RuCuAl₄ (space group R3̄m), neutral copper-on-ruthenium antisite defect, 24-atom supercell, elemental reference states by GGA-PBEsol → defect formation energy 0.3 eV
GaAlNP (space group R3m), zinc dopant on an aluminum site, 1 out of 7 by HSE (remark: doubtful) → net spin moment of the cell 0.250 μB, largest spin moment on one atom 0.029 μB
Ru₃Rh (space group P6̄m2) by r2SCAN+SOC → density of states within about 0.4 eV of the Fermi level 0.860 states/eV per atom
W₂MoGe₂Si₄ (space group Fmm2) by GGA-PBEsol → density of states within about 0.4 eV of the Fermi level 0.165 states/eV per atom
CoPd (space group R3̄m), (112̄0) facet, 9.4 Å thin film by GGA-PBE → work function 4.4 eV
PtSeTe (space group P3m1), (11-20) surface, 5.9 Å film by GGA-PBE (remark: doubtful: it includes the strain energy of another functional's geometry) → surface energy 0.7 J/m2
MgO (space group Fm-3m), (001) surface, 16.8 Å film by HSE → theoretical smallest direct gap 5.028 eV; vs expt.: bulk MgO (Fm-3m): band gap = 7.8 eV (direct)
CaHF (space group F4̄3m) by PET-MAD-S 1.6 (machine-learned potential) → energy of formation -2.4 eV/atom
willemite-II Si3N4 (space group I-43d), In substituting for Si, 1 in 12 by PBE+D3(BJ) → net spin moment of the cell 1 μB, largest spin moment on one atom 0.129 μB
GeC (space group C2) by optB88-vdW → density of states within about 0.4 eV of the Fermi level 0.284 states/eV per atom
InGa₂N₃ (space group P3m1), neutral vacancy on the indium sublattice (site 1 of 2), 36-atom host supercell by PBE+D3(BJ) (remark: doubtful: the moment doesn't fit the electron count, so bands are partly filled on this k-mesh) → net spin moment of the cell 2.75 μB, largest spin moment on one atom 0.846 μB
Pt5NiSi3 (space group Amm2), (010) surface, 11.3 Å film by GGA-PBE → density of states within about 0.2 eV of the Fermi level 0.272 states/eV per atom
SnSb₂Te₄, neutral vacancy on the tin sublattice in a sheet, 28-atom host supercell by GGA-PBE → height between the outermost atoms 10.97 Å, mean outward shift of the defect site's first shell of neighbours -0.119 Å, largest shift of a host atom 0.380 Å
delafossite AgAlO2 (space group R-3m) by GGA-PBEsol → volume 11 Å³/atom; vs expt.: AgAlO2 (P63/mmc): volume = 11.09 Å³/atom (diffraction)
HfTeS₂ (space group P2₁/m), isolated sheet, 2 ML by vdW-DF-cx → work function 4.7 eV
SnPb₃Ge₄Si₄ (space group P1) by vdW-DF-C09 → theoretical band gap 0.0 eV
ordered W₀.₅Mo₀.₅GeSi (space group C2/m), (100) facet, 8.1 Å thin film by GGA-PBE → surface energy 1.8 J/m2
AlCu (space group Pmmn) by PBE+D4 → density of states within about 0.2 eV of the Fermi level 0.253 states/eV per atom, mean Fermi velocity 8.416 10⁵ m/s
Li11Mg (space group P-6m2), neutral Li vacancy (site 2 of 6), 48-atom cell by GGA-PBEsol → density of states within about 0.4 eV of the Fermi level 0.461 states/eV per atom
WO₃ (space group P2₁/c), nitrogen dopant on an oxygen site (site 2 of 3), 8.33% N doping by GGA-PBEsol (remark: doubtful) → lattice constant a 5.355 Å, lattice constant b 5.360 Å, lattice constant c 7.791 Å, change in volume per atom 2.421 %
ordered Si₀.₅Ge₀.₂₅Sn₀.₂₅ (space group P3m1), (112̄0) facet, 8.2 Å thick hydrogen-passivated film by HSEsol → theoretical band gap 2.0 eV
ZrO2, (100) film, about 7 Å thick by rev-vdW-DF2 → ionization energy 6.1 eV
Ga₃AsP₂O₁₂ (space group C2) by SevenNet-0+D3(BJ) (machine-learned potential) → transverse speed of sound in a polycrystal 2.594 km/s, elastic Debye temperature 361.2 K
Ti₃Cr₂N₅ (space group C2/m) by GGA-PBEsol → energy of formation -1.4 eV/atom